Computed values

Q: What does GGA-PBEsol give for the (0001) face of CoNi3 (No. 194) (t_film = 6.0 Å)?
A: The mean nearest-neighbour (NN) spacing is 2.416 Å, the separation of the film's two opposite outermost atomic planes is 3.947 Å and the shortest interatomic contact is 2.410 Å.

Task: estimate the RPBE result for a neutral Cu interstitial in Mo4STe7 (P3m1) (36-atom cell) (remark: doubtful).
Answer: M_tot per cell 0.352 μB and max. atomic spin moment ms 0.171 μB

Q: What does GGA-PBEsol give for the (010) surface of FeB-type YNi (Pnma) (6.1 Å film)?
A: The work function is 3.55 eV.

Task: estimate the GGA-PBE result for the (110) face of CsCl-type ruthenium aluminide (t_film = 4.2 Å).
Answer: mean nearest-neighbour (NN) spacing 2.578 Å, separation of the film's two opposite outermost atomic planes 2.118 Å and shortest interatomic contact 2.578 Å

Q: What does GGA-PBE give for a neutral vacancy on the oxygen sublattice (4-fold site) in baddeleyite-type hafnium oxide (supercell of 24 atoms, under hafnium-rich conditions)?
A: The defect formation energy is 1.00 eV.

Task: estimate the GGA-PBE result for the (100) surface of BaCdPF (P4/nmm) (8.7 Å film).
Answer: valence band maximum below the vacuum level 3.69 eV

Q: What does PBE+D3(BJ) give for the (110) surface of Na2ClF (P4/mmm) (13.3 Å film)?
A: The E_vac − E_CBM is 1.72 eV.

Q: What does GGA-PBEsol give for the (001) surface of RuNiGeSi (P21) (13.9 Å film)?
A: The work function is 4.34 eV.

Q: What does LDA give for the (100) surface of GaAlAs2 (Pmn21) (10.1 Å film) (remark: doubtful: it includes the strain energy of another functional's geometry)?
A: The specific surface energy is 0.85 J m-2.

Task: estimate the HSE06@PBE result for the (001) surface of MgHf2O5 (Cmcm) (15.5 Å film).
Answer: calculated band gap Eg 5.20 eV

Q: What does GGA-PBEsol give for the (11-20) face of TiTaRu4Al2 (No. 166) (t_film = 4.3 Å)?
A: The specific surface energy is 2.72 J m-2.

Q: What does r²SCAN give for the neutral vacancy in hcp copper (biaxial ε∥ = +2% on (0001), 36 atoms/cell)?
A: The density of states N(E) averaged over approximately EF ± 0.4 eV is 0.296 states/eV per atom.

Q: What does PBE+D3 give for Mg3ZnSe2S2 (No. 123) (remark: doubtful)?
A: The density of states N(E) averaged over approximately EF ± 0.4 eV is 0.045 states/eV per atom.

Task: estimate the GGA-PBEsol result for copper at the nickel position in CoNiSi4 (No. 166) (1 in every 4 substituted).
Answer: substitution energy E_sub 1.73 eV

Task: estimate the PET-OMat-S (machine-learned potential) result for AgIr (No. 123) (remark: doubtful: the cell and its end members may not have kept one structure).
Answer: alloy formation energy referenced to the Fm-3m phases of iridium and silver 556.3 meV/atom

Task: estimate the r²SCAN result for B3N2P (P3m1).
Answer: density of states N(E) averaged over approximately EF ± 0.2 eV 0.047 states/eV per atom

Task: estimate the GGA-PBE result for B6P5N (No. 157).
Answer: ΔHf -0.37 eV per atom

Task: estimate the Tersoff (force field) result for diamond-cubic germanium.
Answer: mean atomic volume 22.6 Å³/atom
In experiments on it, the volume is 22.64 Å³/atom (298 K, diffraction).

Q: What does PBE+D3(BJ) give for a neutral tellurium interstitial in t-tellurium (relative to the pure elements, supercell of 27 atoms)?
A: The defect formation energy is 2.49 eV.

Q: What does HSE03 give for the (11-20) face of C2Si (No. 156) (t_film = 4.4 Å)?
A: The calculated smallest direct gap is 0.435 eV.

Q: What does GGA-PBE give for the (100) surface of Ga3Al2As5 (Imm2) (6.1 Å film)?
A: The specific surface energy is 0.67 J m-2.

Task: estimate the r²SCAN result for a neutral vacancy on the carbon sublattice (next to 5 Hf and 1 Ta) in Hf4TaC5 (No. 87) (calculated in a cell of 30 atoms).
Answer: mean radial displacement of the defect's first coordination shell (positive outward) 0.087 Å and greatest distance moved by any host atom 0.126 Å

Q: What does r²SCAN give for Al2Ga2As3Sb (No. 25)?
A: The mean atomic volume is 24.3 Å³/atom.

Task: estimate the r²SCAN result for the (11-20) face of K2PtC2 (No. 164) (t_film = 7.6 Å).
Answer: valence band maximum below the vacuum level 2.62 eV